Calculated properties

Q: What does PBEsol give for rhombohedral BaBrNSr in R3m?
A: The ε(0) is 16.8.

In the lab, YAlO3 (P63/mmc) shows a volume of 12.34 Å³/atom (diffraction).
Q: What does r²SCAN give for YAlO3 in P63cm?
A: The average volume per atom is 11.7 Å^3/atom.

Task: estimate the N12 result for La2Cu3Si in Pmm2.
Answer: average volume per atom 20.6 Å^3/atom

When MgTe (P63mc) is measured, the volume is 32.42 Å³/atom (diffraction).
Task: estimate the r²SCAN+D4 result for rhombohedral MgTe in R-3m.
Answer: average volume per atom 33.4 Å^3/atom

Q: What does r²SCAN give for tetragonal COZr<sub>2</sub> in P4/mmm?
A: The calculated density is 6.990 g/cc, the mean nearest-neighbor separation is 2.316 Å, the C–neighbour distance averaged over the 6 closest atoms is 2.321 Å and the O–neighbour distance averaged over the 6 closest atoms is 2.321 Å.

Task: estimate the PBEsol result for Sc2Zr2CoNiZn2 in I4mm.
Answer: E<sub>form</sub> -0.35 eV per atom

Q: What does PBEsol give for orthorhombic Rh<sub>5</sub>Sn in Cmmm (remark: without LO-TO splitting)?
A: The top zone-centre optical mode is 231 cm^-1.

Q: What does LDA give for Mg2AgGaSe4 in I-42m (remark: doubtful: it includes the strain energy of another functional's geometry)?
A: The E<sub>form</sub> is -0.79 eV per atom.